Task: estimate the r²SCAN+rVV10 result for Pb2GeS4 (P21).
Answer: static dielectric constant 33.1

Q: What does rev-vdW-DF2 give for Na2ReNCl4 (#44)?
A: The formation energy is -1.10 eV per atom.

Q: What does r2SCAN give for Pb2TiO4 (#44)?
A: The formation energy is -2.11 eV per atom.

Task: estimate the HSE06 result for NaSc(SeO3)2 (#62).
Answer: calculated band gap 5.38 eV
As measured, it has an optical gap of 5.5 eV (298 K, UV-vis diffuse reflectance).

Q: What does r2SCAN give for Ba2YPaO6 (Fm-3m) (remark: or more)?
A: The electron effective mass is 50.00 electron masses.

Task: estimate the HSE06, on the structure from r²SCAN+rVV10 result for half-Heusler LiZnAs.
Answer: electronic permittivity in HSE06 9.58

Task: estimate the r²SCAN+rVV10 result for TlSbS2 (#15).
Answer: electron effective mass 0.33 electron masses

Q: What does r2SCAN give for Nd2TiO2N2 (#138) (non-spin-polarized)?
A: The formation energy is -2.56 eV per atom.

Q: What does r²SCAN+D4 give for LuOAt (Pmmn)?
A: The static dielectric constant is 8.7.

Q: What does r²SCAN+rVV10 give for Sb3S4Cl (#4)?
A: The volume is 25.5 Å³ per atom.

Task: estimate the HSE06 result for LiTaWO6 (R3).
Answer: calculated band gap 4.44 eV

Q: What does r²SCAN+rVV10 give for YBF (#166)?
A: The volume is 12.9 Å³ per atom.

Task: estimate the r2SCAN result for PbF2 (#189).
Answer: formation energy -2.54 eV per atom
Measurements on PbF2 (orthorhombic, Pnma) find a formation enthalpy of -677 kJ/mol (298 K).

Task: estimate the r2SCAN result for Ni12Zn2P7 (R-3).
Answer: density 6.81 g/cm³, energy above competing phases 61 meV/atom, cohesive energy 4.35 eV/atom and states at Fermi level 0.66 per eV per atom

Task: estimate the r²SCAN+rVV10 result for CrSBr (#216).
Answer: magnetic moment 1.00 μB per atom
In experiments on CrSBr (orthorhombic layered van der Waals, Pmmn), the saturation moment per atom is 0.9167 μB (single crystal, in a saturating field, magnetization).

Q: What does r2SCAN give for BaAu2Ga2 (#139)?
A: The volume is 23.2 Å³ per atom.